Compound & Space group & Case & Theory & Remark & top zone-centre optical mode [cm^-1] & experiment \\
\hline
B32 CdLi & - & - & MACE-MPA-0 (machine-learned potential) & without LO-TO splitting & 314 & - \\
Ba2MgS3 & P-6 & - & SevenNet-0 (machine-learned potential) & without LO-TO splitting & 346 & - \\
Zn2NaKF6 & Fm-3m, cubic & pressure: 6 GPa & DFT (PBE) & without LO-TO splitting & 582 & - \\
SnCuLi2 & F-43m, cubic & in the Li2AuSn lattice & DFT (PBEsol) & without LO-TO splitting & 342 & - \\
SnInAu2Li4 & R3m, rhombohedral & - & MACE-MPA-0 (machine-learned potential) & without LO-TO splitting & 331 & - \\
Al2LuLaO6 & R32, rhombohedral & - & DFT (PBEsol) & without LO-TO splitting & 759 & - \\
MoP (molybdenum phosphide) & P-6m2, hexagonal & - & DFT (PBE) & without LO-TO splitting & 400 & highest zone-centre phonon = 409 cm⁻¹ (single crystal, Raman at room temperature) \\
InCu2ScO4 & P-3m1, trigonal & -1% equibiaxial strain in (0001) & DFT (r2SCAN) & without LO-TO splitting & 740 & - \\
TiSiC2 & R3m, rhombohedral & - & PET-MAD-S 1.6 (machine-learned potential) & without LO-TO splitting & 782 & - \\
Mg6ZnSe7 & R-3m & - & DFT (PBEsol) & without LO-TO splitting & 330 & - \\
TiAl2SrO6 & R32, rhombohedral & - & MACE-MPA-0+D3(BJ) (machine-learned potential) & without LO-TO splitting & 819 & - \\
AlYB2N4 & P3m1, trigonal & - & PET-OMat-S (machine-learned potential) & without LO-TO splitting & 1165 & - \\
InLi5P & P4/mmm, tetragonal & - & DFT (PBE) & without LO-TO splitting & 453 & - \\
ZrHfSe4 & P2_1/m, monoclinic & - & DFT (PBE) & without LO-TO splitting & 229 & - \\
rutile TiO2 & P42/mnm & +1% biaxial strain in the (001) plane & DFT (PBEsol) & without LO-TO splitting & 777 & unstrained TiO2 (rutile, P42/mnm): highest zone-centre phonon = 826 cm⁻¹ (B2g, highest Raman-active mode) \\
L10 FeNi & P4/mmm, tetragonal & - & PET-OMat-S (machine-learned potential) & without LO-TO splitting & 284 & - \\